Simulation summary

When ScMnPt₂ [I4/mmm] is calculated with LDA, the net moment is 1.0 μB/atom.
We ran optB86b-vdW on VTaO₄ [I4₁md] and found that its net moment is 0.3 μB/atom.
When SrPbFeNbO₆ [F4̄3m] is calculated with PBEsol (remark: not the ground state), the net moment is 0.5 μB/atom.
When PtNi3 [R-3m] (+4.5% shear strain between [1-100] and [0001]) is calculated with HSE06 (remark: doubtful: the cell isn't fully relaxed), the net moment is 0.8 μB/atom. Experimentally, unstrained Ni0.75Pt0.25 (alloy) has a saturation moment per atom of 0.44 μB.
We ran PBEsol on Co₃NiAl₄ [Im3̄m] and found that its net moment is 0.1 μB/atom.
When CaFeOS [P21] is calculated with PBE0, the net moment is 0.0 μB/atom.
We ran HSE06 on molybdenum(III) bromide (MoBr₃) [R3̄c] (remark: not the ground state; doubtful: two programs disagree under PBEsol) and found that its net moment is 0.8 μB/atom.
When Ba₂CrSbO₆ [C2/m] (constrained to the Sr₂CrSbO₆ lattice) is calculated with HSE06, the net moment is 0.3 μB/atom.
We ran SCAN on Co₃SiAl₂ [P4/mmm] and found that its net moment is 0.3 μB/atom.
We ran LDA (VWN) on MgSc2Rh [P4mm] (at 6 GPa) and found that its net moment is 0.0 μB/atom.
We ran rSCAN on B2 NiMn [Pm3̄m] (uniaxial [110] strain of -1.6%) and found that its net moment is 2.4 μB/atom.
We ran r²SCAN on Mn2AlB2 MAB phase [Cmmm] (+1% uniaxial strain along [100]) and found that its net moment is 0.2 μB/atom.
When CoFePt₂ [I4̄m2] is calculated with AM05 (remark: not the ground state), the net moment is 0.5 μB/atom.
When Cu3Au-type VPt₃ (uniaxial [111] strain of +1%) is calculated with PBEsol (remark: doubtful), the net moment is 0.3 μB/atom. As measured, unstrained VPt3 (Pm-3m) has a saturation moment per atom of 0.025 μB (4.2 K, high-field magnetization to 150 kOe).
When Pr₂Cu₂GeSn [P6̄m2] is calculated with r²SCAN, the net moment is 0.8 μB/atom.
When Fe₂CuAl₃ [P4/mmm] (uniaxial [110] strain of -1.5%) is calculated with TM, the net moment is 0.0 μB/atom.